We ran mBJ on trigonal Al5 Ga1 N6 (space group P31m, trigonal) (biaxially strained by +2% in the (11-20) plane) and found that its calculated band gap is 4.5 eV.

We ran CHGNet 0.3.0 (machine-learned potential) on KCr3O8 (space group C2/m) (-2% uniaxial strain along [001]) and found that its energy relative to the unstrained cell is 0.470 meV/atom and its uniaxial stress, positive in tension is -0.491 GPa.

We ran DFT-LDA on W3ZrSSe7 (space group P3m1) and found that its density of states within about 0.4 eV of the Fermi level is 0.203 states/eV per atom.

We ran BLYP on trigonal ordered Mg<sub>0.5</sub>Zn<sub>0.5</sub>S<sub>0.75</sub>Se<sub>0.25</sub> (space group P3m1, trigonal) and found that its mean electron effective mass is 0.18 m_e.

We ran DFT-LDA on rhombohedral ordered In<sub>0.5</sub>Ga<sub>0.5</sub>Se<sub>0.5</sub>Te<sub>0.5</sub> (space group R3m, rhombohedral) (biaxially strained by -3% in the (0001) plane) and found that its lowest optical phonon at the zone centre (negative if imaginary) is 41.71 cm⁻¹.

We ran MACE-MPA-0 (machine-learned potential) on tetragonal Co6 Fe1 Mn1 (space group P4/mmm, tetragonal) (uniaxially strained by -1.6% along [110]) and found that its volume is 11 Å³/atom.

When tetragonal Ag2 Hf2 O5 (space group P4/mmm, tetragonal) (using the Na<sub>2</sub>Hf<sub>2</sub>O<sub>5</sub> cell parameters) is calculated with revTPSS (remark: doubtful), the density of states within about 0.2 eV of the Fermi level is 0.063 states/eV per atom.

We ran PET-MAD-S 1.6 (machine-learned potential) on rhombohedral Hf1 Mg1 O6 Sn1 Zn1 (space group R3, rhombohedral) (uniaxially strained by +2.4% along [0001]) and found that its energy relative to the unstrained cell is 4.105 meV/atom and its uniaxial stress, positive in tension is 4.851 GPa.

When orthorhombic F7 Fe1 Na2 Zn1 (space group Ima2, orthorhombic) is calculated with PBE+U, the net magnetic moment is 0.0 μB/atom.

When cubic La1 O6 Sr1 Tl1 W1 (space group F-43m, cubic) (using the KSrLaWO<sub>6</sub> cell parameters) is calculated with HSE06@PBE, the calculated smallest direct gap is 4.156 eV.

When tetragonal Fe1 O6 Pb2 Ta1 (space group P4/mmm, tetragonal) is calculated with PBE+U (remark: not the ground state), the largest spin moment on one atom is 4.180 μB. Experiment gives Fe1 O6 Pb2 Ta1 (alloy, R3m) an ordered moment of 3.08 μB (for Fe, 10 K, neutron powder diffraction).

When HgSiNP (space group P3m1) (+1.5% uniaxial strain along [11-20], other dimensions held) is calculated with PET-OMat-S (machine-learned potential) (remark: without LO-TO splitting), the highest zone-center phonon frequency is 920 cm-1.